Q: What does r2SCAN give for the (10-10) surface of Zr6ON (space group P-31c)?
A: The E_surf is 1.77 J/m2.

Task: estimate the r2SCAN+rVV10 result for a D023-Ga₃Zr(1 1 2) slab (space group I4/mmm).
Answer: workfunction 4.27 eV

Q: What does r2SCAN+U give for ε-FeO₂H?
A: The theoretical lowest direct bandgap is 2.26 eV.

Q: What does r2SCAN+rVV10 give for NaInSi2O6 (space group C2/c)?
A: The enthalpy of formation is -2.69 eV/atom.

Task: estimate the derived from HSE06, and from the Bethe-Salpeter equation (on r2SCAN's bands, from G0W0's gap), with any spin-orbit correction result for ordered Hf₀.₇₅Ti₀.₂₅O₂ (space group I-42m).
Answer: excitation energy of the lowest optically active exciton, including any spin-orbit correction 4.92 eV

Task: estimate the phonons at Γ and the response to a field (r2SCAN) result for chalcopyrite CdGeP2 (space group I-42d).
Answer: DC dielectric constant specified in the AMSET settings 13.2 and effective polar phonon frequency in energy units 38 meV

Q: What does r2SCAN give for ZnAgPS₄ (space group Pna2₁)?
A: The theoretical lowest direct bandgap is 2.72 eV.
In experiments on ZnAgPS4 (Pna21), the band gap is 2.76 eV (powder, optical gap).

Task: estimate the isotropic Eliashberg theory in r2SCAN result for ordered Hf₀.₂₅Zr₀.₇₅N (space group R-3m).
Answer: Tc obtained from the isotropic Eliashberg equations with the r²SCAN functional 12.7 K

Q: What does r2SCAN+rVV10 give for Pt₄PdSb₂ (space group I4/mcm)?
A: The crystal density is 14.44 g/cm³, the energy relative to competing phases is 266 meV/atom, the crystal binding energy relative to isolated atoms is 5.00 eV/atom and the DOS at EF is 0.75 per eV per atom.

Q: What does r2SCAN+U, with HSE06's ε∞ give for TiGdNaO₄ (space group Pbcm)?
A: The frequency of the highest optical mode at the Γ point (LO–TO splitting included) is 918 cm^-1 and the maximum refractive index n over all polarization directions is 2.00.

Q: What does Ziman's formula (on r2SCAN's electron-phonon coupling, with PBEsol's spin-orbit correction) give for BiSc₄S₂ (space group Cmcm)?
A: The (1/ρ)(dρ/dT) of the phonon-limited resistivity at 300 K in r2SCAN with any SOC correction is 0.368 % per K.

Q: What does r2SCAN give for orthorhombic RuB₂?
A: The relative width of the superconducting gap distribution on the Fermi surface in r2SCAN, with any spin-orbit coupling correction is 149 %, the intrinsic London penetration depth from r²SCAN, with any correction for spin-orbit coupling is 64 nm, the coherence length ξ of the defect-free superconductor from r2SCAN, with any correction for spin-orbit interaction is 1027 nm, the r2SCAN λ⟨ω²⟩ with spin-orbit correction where applied is 765 meV² and the ω_log (r2SCAN, with any SOC correction) is 30.4 meV.

Q: What does r2SCAN+rVV10 give for Tl2CeSe3 (space group P21/m)?
A: The theoretical Eg is 0.47 eV.

Task: estimate the strained cells' levels (r2SCAN, without spin-orbit coupling) result for HfGeTe₄ (space group Cmc2₁).
Answer: deformation potential constant for holes 2.0 eV

Task: estimate the r2SCAN+rVV10 result for Nb₃SiC (space group Cmcm).
Answer: crystal density 7.39 g/cm³, energy relative to competing phases -2 meV/atom, crystal binding energy relative to isolated atoms 7.30 eV/atom and DOS at EF 0.44 per eV per atom

Q: What does r2SCAN+rVV10 give for pretulite (ScPO₄)?
A: The shear modulus μ is 91 GPa and the elastic modulus (E) is 233 GPa.

Task: estimate the r2SCAN+rVV10 result for SnIn₂ZnO₆ (space group R3).
Answer: enthalpy of formation -1.84 eV/atom

Task: estimate the r2SCAN result for double perovskite Ca₃TeO₆.
Answer: magnetic moment per atom 0.00 μB/atom

Task: estimate the r2SCAN result for Sc3Mg2Tc (space group Cmmm).
Answer: electrical resistivity of a square nanowire 8 nm wide at 300 K (r2SCAN, with any SOC correction) 58.3 uOhm cm, Drude momentum relaxation time of electrons at 300 K in r2SCAN, with any spin-orbit coupling correction included 13.7 fs, r2SCAN Ziman electron-phonon resistivity at 77 K, SOC-corrected where applicable 6.82 uOhm cm, plasma energy ħω_p calculated with r2SCAN, including any SOC shift 2.74 eV, (1/ρ)(dρ/dT) of the phonon-limited resistivity at 300 K in r2SCAN with any SOC correction 0.369 % per K and r2SCAN electrical resistivity anisotropy ratio (max/min, including any SOC correction) 1.34

Q: What does r2SCAN+D4 give for HgP₂ (space group P-3m1)?
A: The magnetic moment per atom is 0.00 μB/atom.

Task: estimate the Boltzmann equation in r2SCAN result for ThNiSn (space group F-43m).
Answer: relative coherence contribution to the lattice thermal conductivity at 300 K (BTE, r2SCAN) 1.76 %, lattice thermal conductivity anisotropy ratio κ_max/κ_min at 300 K (BTE, r2SCAN) 1.00, lowest principal lattice thermal conductivity at 300 K from the phonon Boltzmann equation with r2SCAN force constants 6.58 W/m·K, average phonon linewidth-to-frequency ratio at 300 K from the Boltzmann transport equation with r2SCAN 1.20 % and r2SCAN BTE lattice thermal conductivity at 300 K, averaged over x, y and z 6.58 W/m·K

Q: What does r2SCANh, of the electrons alone, at long wavelengths give for BaTi3Nb4O17 (space group Cmcm)?
A: The optical birefringence is 0.042 and the optical index n is 2.251.

Q: What does HSE06, on the structure from r2SCAN give for zircon-type HfSiO₄?
A: The electronic contribution to the relative permittivity at the HSE06 level is 3.54.
As measured, HfSiO4 (phase not stated) has an electronic permittivity of 3.8.

Q: What does r2SCAN+U give for CuAg₂P₄O₁₂ (space group C2/c)?
A: The atomic volume is 12.8 A^3/atom.